compound & space group & functional & remark & volume [Å³ per atom] & observed \\
\hline
monoclinic Cu$_{2}$Sb$_{2}$Se$_{5}$ & C2/m & r2SCAN+D3(BJ) & - & 24 & - \\
orthorhombic BaSb$_{2}$SnZn & Cmc2$_{1}$ & MACE-MPA-0 (machine-learned potential) & - & 32 & - \\
trigonal HgSTe$_{3}$Zn$_{3}$ & P3m1 & GGA-PBEsol & - & 27 & - \\
monoclinic AlGa$_{3}$InP$_{5}$ & Cm & r2SCAN+D4 & - & 21 & - \\
orthorhombic Cs$_{2}$MgSi & Cmcm & PET-OMat-S (machine-learned potential) & - & 43 & - \\
ScSbSe3 & R3m & rVV10 & - & 26 & - \\
monoclinic Cd$_{2}$PbRb$_{2}$Se$_{4}$ & C2/m & GGA-PBEsol & - & 30 & - \\
monoclinic NbO$_{5}$Ta & Cm & HSE & - & 18 & - \\
TaVGe & Pnma & r²SCAN & - & 15 & - \\
orthorhombic InTi & Pmma & r2SCAN+SOC & - & 19 & - \\
monoclinic CHfN$_{2}$Zr$_{3}$ & C2 & PET-MAD-S 1.6 (machine-learned potential) & - & 14 & - \\
monoclinic Ag$_{2}$CsRbS$_{6}$ & C2 & PET-OMat-S+D3(BJ) (machine-learned potential) & - & 27 & - \\
tetragonal Cs$_{2}$I$_{4}$Te & I4/mmm & GGA-PBEsol & - & 51 & - \\
rhombohedral HgS$_{2}$Zn & R3m & HSE & - & 23 & - \\
monoclinic GeSeTe & P2$_{1}$/c & PET-MAD-S 1.6+D3(BJ) (machine-learned potential) & - & 30 & - \\
triclinic GeLa$_{3}$Pt$_{3}$ & P-1 & GGA-PBEsol & doubtful: it relaxed to a cell whose proportions differ from the given one's by over 8% & 23 & - \\
delafossite CuCoO2 & R-3m & GGA-PBEsol & - & 10 & volume = 10.05 Å³/atom (diffraction) \\
BaMgAuSiGe & C2221 & PET-MAD-S 1.6 (machine-learned potential) & - & 23 & - \\
monoclinic Co$_{3}$IrNi$_{2}$Rh$_{2}$ & C2/m & GGA-PBEsol & - & 12 & - \\
rhombohedral Co$_{2}$Ni$_{4}$Pd & R-3m & r²SCAN & - & 11 & - \\
LaYO3 & R-3 & MACE-MPA-0 (machine-learned potential) & - & 16 & - \\
hexagonal TaW$_{2}$ & P6$_{3}$/mmc & GGA-PBEsol & - & 17 & - \\
monoclinic Cd$_{2}$S$_{2}$Se$_{3}$Zn$_{3}$ & Cm & GGA-PBEsol & - & 23 & - \\
monoclinic AlMo$_{6}$ & C2/m & MACE-MPA-0 (machine-learned potential) & - & 16 & - \\
rhombohedral Co$_{3}$Ge$_{4}$Mo & R3 & PET-OMat-S (machine-learned potential) & - & 14 & - \\
tetragonal Al$_{5}$Ni$_{4}$Rh & P4/mmm & GGA-PBEsol & - & 12 & - \\
orthorhombic cobalt monoboride & Cmcm & optPBE-vdW & - & 8 & CoB (Pnma): volume = 7.86 Å³/atom (diffraction) \\
monoclinic Al$_{2}$La$_{3}$Sn$_{2}$Tl$_{2}$ & Cm & r²SCAN & - & 29 & - \\
tetragonal GaIn$_{4}$N$_{5}$ & I4/m & PET-MAD-S 1.6 (machine-learned potential) & - & 12 & - \\
tetragonal HfNiSi$_{2}$ & P4/nmm & GGA-PBEsol & - & 14 & - \\
tetragonal BiI$_{2}$Nd$_{2}$O$_{8}$Sb$_{3}$ & I4mm & SevenNet-0 (machine-learned potential) & - & 19 & - \\
HgIn2PbICl3 & Cm & GGA-PBEsol & - & 30 & - \\